Simulation summary

wurtzite BN, (0001) in-plane biaxial strain of +1.5% by AM05 -> theoretical smallest direct gap 7.990 eV; vs expt.: BN (hexagonal (layered), P63/mmc): smallest direct gap 6.42 eV (film, 300 K, photocurrent excitation spectroscopy)
PbSb2O6 (P-31m) by HSE06@PBE -> theoretical band gap 3.26 eV; vs expt.: band gap 3.54 eV (powder, UV-vis diffuse reflectance)
Zn2SeTe (P3m1, No. 156), under 8 GPa pressure by GW (G₀W₀@LDA) -> theoretical smallest direct gap 1.480 eV; vs expt.: ZnSe0.5Te0.5 (alloy, F-43m) at ambient pressure: band gap 2.3 eV
Sn3GeO8 (Pmmm, No. 47), (001) in-plane biaxial strain of -1.5% by GGA-PBEsol -> electron effective mass 0.20 electron masses
Ca2ZrGeO6 (Amm2, No. 38) by MACE-MPA-0 (machine-learned potential) (remark: doubtful: it relaxed to a cell whose proportions differ from the given one's by over 8%) -> volume 14.0 Å³ per atom
TiNbO4 (Cmmm, No. 65) by GGA-PBE -> formation energy -2.81 eV per atom
Al5P2As3 (R3m, No. 160) by rev-vdW-DF2 -> theoretical band gap 1.40 eV
SrBiTe2F, 2D slab by LAK -> electron effective mass 0.11 electron masses
GaAl2 (C2/c, No. 15) by RPBE -> density of states within about 0.2 eV of the Fermi level 0.381 states/eV per atom
CsCNS (Pnma, No. 62) by PET-OMat-S (machine-learned potential) -> volume 28.4 Å³ per atom; vs expt.: volume 26.31 Å³/atom (diffraction)
RhAuSn2 (P-3m1, No. 164) by GGA-PBE -> volume 21.3 Å³ per atom
L10 NiAu, magnetic moments reversed on every other (110) plane by GGA-PBE -> largest spin moment on one atom 0.000 μB, energy relative to the ferromagnetic start 0.57 meV per Ni atom